Calculated properties

tetragonal ZrNi4As2 in P4_2/mnm was studied in PET-OMat-S (machine-learned potential), where its volume per atom equals 13.4 Å3/atom.
rhombohedral InGaTe2 in R3m was studied in MACE-MPA-0+D3(BJ) (machine-learned potential), where its volume per atom equals 31.4 Å3/atom.
CsK3 in Fm-3m was studied in PET-OMAD-S (machine-learned potential), where its volume per atom equals 79.2 Å3/atom.
Within DFT-r2SCAN, tetragonal Cs2SiCl2F4 in I4/mmm is found to have a volume per atom of 22.5 Å3/atom.
Within rev-vdW-DF2, orthorhombic YRe2SiC in Cmcm is found to have a volume per atom of 15.5 Å3/atom.
Within DFT-PBEsol, hexagonal Fe6PtNi in P-6m2 (remark: doubtful: it relaxed to a cell whose proportions differ from the given one's by over 8%) is found to have a volume per atom of 10.8 Å3/atom.
Cs2SnClI5 in I4mm was studied in DFT-r2SCAN, where its volume per atom equals 44.5 Å3/atom.
monoclinic In3GaAlP4As in Cm was studied in DFT-PBEsol, where its volume per atom equals 23.7 Å3/atom.
Within DFT-PBE, triclinic ZrGeSi4N8 in P1 is found to have a volume per atom of 10.9 Å3/atom.
Within PET-MAD-S 1.6 (machine-learned potential), rhombohedral Sn5C4Ge in R3m is found to have a volume per atom of 18.0 Å3/atom.
Within WC, germanium (Ge) is found to have a volume per atom of 23.6 Å3/atom. Measurements on it find a volume of 22.64 Å³/atom (298 K, diffraction).
ScAlO3 in C2/m was studied in DFT-PBE, where its volume per atom equals 10.6 Å3/atom. As measured, ScAlO3 (Pnma) has a volume of 9.30 Å³/atom (diffraction).
monoclinic Pt3Au in C2/c was studied in DFT-PBEsol, where its volume per atom equals 15.4 Å3/atom.
Within DFT-PBE, tetragonal B2AsN in P-4m2 is found to have a volume per atom of 9.7 Å3/atom.
orthorhombic Ti2N2O in Cmc2_1 was studied in MACE-MPA-0 (machine-learned potential), where its volume per atom equals 16.9 Å3/atom.
Within SevenNet-l3i5+D3(BJ) (machine-learned potential), rhombohedral ScCdInO4 in R3m is found to have a volume per atom of 14.0 Å3/atom.